HSE predicts that sodalite-type Al$_6$O$_{12}$SeSr$_4$ has a cell volume per atom of 18 Å³ per atom.

HSE gives dysprosium orthoniobate (#88) a cell volume per atom of 12 Å³ per atom.

r2SCANh predicts that Ga18O19(AsO4)5(NO3) (P1) has a cell volume per atom of 11 Å³ per atom.

LDA gives Ta2Te3 (C2/m) a cell volume per atom of 25 Å³ per atom. In experiments on it, the volume is 25.83 Å³/atom (diffraction).

HSEsol predicts that Y3CuSiS7 (P63) has a cell volume per atom of 19 Å³ per atom.

r²SCAN gives olivine-type Mg$_2$S$_4$Sn a cell volume per atom of 22 Å³ per atom.

B3LYP predicts that Ba8Sr7Bi8PdIn8O48 (P1) has a cell volume per atom of 15 Å³ per atom.

r²SCAN predicts that Al$_4$C$_5$Ti$_2$ (#166) has a cell volume per atom of 11 Å³ per atom.

r2SCAN+rVV10 predicts that CuGaHg$_2$S$_4$ (#82) has a cell volume per atom of 22 Å³ per atom.

r²SCAN gives AlTiZr (#194) a cell volume per atom of 19 Å³ per atom.

r²SCAN gives AsBaKO$_4$ (#62) a cell volume per atom of 17 Å³ per atom.

r²SCAN gives caesium tetrathiomolybdate (#62) a cell volume per atom of 34 Å³ per atom. When Cs2MoS4 (Pnma) is measured, the volume is 33.24 Å³/atom (diffraction).